First-principles data

crystal  space group  case  theory  remark  result  observed
Cd7ZnS4Se3Te  Pm, No. 6  -  PBEsol  -  electron effective mass 0.08 electron masses  -
Sn2RbKO3  R-3m, No. 166  neutral vacant Rb site (VRb), 28-atom host supercell, chemical potentials taken from the elemental phases  PET-MAD-S 1.6 (machine-learned potential)  -  formation energy 2.49 eV  -
NbTaO5  Pmm2, No. 25  neutral F at an interstitial site (F_i), supercell size: 28 atoms  PBE  -  largest shift of a host atom 0.965 Å  -
GaInSe2  P-3m1, No. 164  free-standing 2D crystal, 1 ML  PBEsol+D3(BJ)  doubtful: it includes the strain energy of another functional's geometry  formation energy -0.39 eV per atom  -
AsP  R3m, No. 160  -  PBE+D3(BJ)  -  shear modulus (Hill average) 48.97 GPa; Young's modulus (Hill average) 115.8 GPa; energy of mixing from As and P in the R-3m structure 55.07 meV/atom  -
GaAlP2  P-4m2, No. 115  -  PBE+D4  -  highest zone-centre vibration of the computed cell 443.9 cm⁻¹; energy of mixing from GaP and AlP in the F-43m structure 3.740 meV/atom  -
MgPbHfTiO6  R3m  -  PBE  doubtful  mean distance from Pb to its 3 nearest neighbours 2.487 Å  -
Zn2Hg2Cd3MgTe8  C2, No. 5  -  PBEsol+D3(BJ)  -  volume 31.0 Å³ per atom  -
Ga3NSb2  I-4m2  (100) surface, 7.8 Å film  PBEsol  -  surface energy 0.23 J/m²  -
WZ gallium(III) arsenide  -  (11-20) facet, t_film = 4.0 Å  PBEsol  -  calculated band gap 1.72 eV  bulk GaAs (cubic, F-43m): band gap = 1.4 eV (298 K)
Ga3In2P5  Imm2, No. 44  (100) facet, t_film = 4.0 Å  WC  -  ionization energy 5.54 eV  -
Nb2CS2  R-3m, No. 166  free-standing 2D crystal, 2 layers thick  PBE+D3(BJ)  -  density of states within about 0.2 eV of the Fermi level 0.304 states/eV per atom  -
Ga4AlIn3As8  Pm, No. 6  -  LDA  -  mean distance from Ga to its 4 nearest neighbours 2.456 Å; mean distance from Al to its 4 nearest neighbours 2.450 Å  -
MgScGaO4  Imma  neutral Ga vacancy, 28-atom cell  r²SCAN  -  net spin moment of the cell 3.001 μB; largest spin moment on one atom 0.432 μB  -
PtSnS2Se2  P3m1, No. 156  -  PBE+D3(BJ)  -  lattice constant a 3.710 Å; lattice constant c 10.72 Å; density 6.964 g/cm³; mean distance to the nearest neighbour 2.546 Å; mean distance from Se to its 3 nearest neighbours 2.593 Å  -
α-silver gallate  -  neutral O interstitial (O_i), 28-atom host supercell, chemical potentials taken from the elemental phases  rSCAN  doubtful: it includes the strain energy of another functional's geometry  formation energy 2.20 eV  -
Ta3Te4S2  -  free-standing 2D crystal  r²SCAN  doubtful: the cell and its end members may not have kept one structure  energy of mixing from TaS2 and TaTe2 as such sheets 13.94 meV/atom  -
AgLi2P  P63/mmc, No. 194  -  PBEsol  -  density of states within about 0.2 eV of the Fermi level 0.071 states/eV per atom  -
Zn17Lu2  R-3m, No. 166  -  PET-OMat-S (machine-learned potential)  -  volume 15.9 Å³ per atom  volume = 15.85 Å³/atom (diffraction)
ZrTiN  Pmn21  neutral Ti vacancy, 24-atom cell  r²SCAN  -  density of states within about 0.4 eV of the Fermi level 0.573 states/eV per atom  -
cubic cadmium(II) sulfide  F-43m, No. 216  (110) facet, t_film = 4.2 Å  PW91  -  ionization energy 6.08 eV  CdS (phase not stated): ionisation energy = 6.7 eV (single crystal, (110) face, 1x1 surface)
Ni2Cl3Br  C2/m, No. 12  free-standing 2D crystal, 1 ML  LDA  -  ionization energy 6.07 eV  -
ScTaO4 (scandium orthotantalate)  P21, No. 4  -  MACE-MPA-0 (machine-learned potential)  -  shear modulus (Hill average) 93.44 GPa; Young's modulus (Hill average) 243.1 GPa; highest zone-centre vibration of the computed cell 792.4 cm⁻¹  -
GaSr6N5  P63/mcm, No. 193  -  PBEsol  -  lattice constant a 6.630 Å; lattice constant c 12.90 Å  a = 6.667, c = 13 Å (173 K, diffraction)
δ-dinickel silicide  -  (100) facet, t_film = 4.9 Å  PBEsol  -  surface energy 2.11 J/m²  -
PtNiGeSi  Pmm2  -  PBEsol  -  density of states within about 0.2 eV of the Fermi level 0.235 states/eV per atom; mean Fermi velocity 6.401 10⁵ m/s; shear modulus (Hill average) 58.74 GPa; Young's modulus (Hill average) 158.2 GPa; Poisson's ratio (Hill average) 0.346; longitudinal speed of sound in a polycrystal 4.822 km/s  -
α-quartz SiO2  P3221  (0001) surface, 9.1 Å film  HSE06@PBE  -  calculated smallest direct gap 5.713 eV  bulk SiO2 (P42/mnm): optical gap = 8.75 eV (single crystal, 290 K, optical absorption threshold)
HgCdCl4  C2/m, No. 12  free-standing 2D crystal, 1 ML  LDA  -  electron affinity 5.13 eV  -
NiSi (nickel monosilicide)  -  (001) thin film, thickness ≈ 11 Å  PBEsol  -  density of states within about 0.2 eV of the Fermi level 0.405 states/eV per atom  -
Zn5CdS3Se3  P3m1, No. 156  -  r²SCAN  -  formation energy -0.86 eV per atom  -
NiCoGeSi  Pmc21, No. 26  (010) facet, t_film = 5.8 Å  MACE-MPA-0 (machine-learned potential)  -  surface energy 2.04 J/m²  -
HfGeSi4N8  Pm, No. 6  -  PBE  -  electron effective mass 0.64 electron masses  -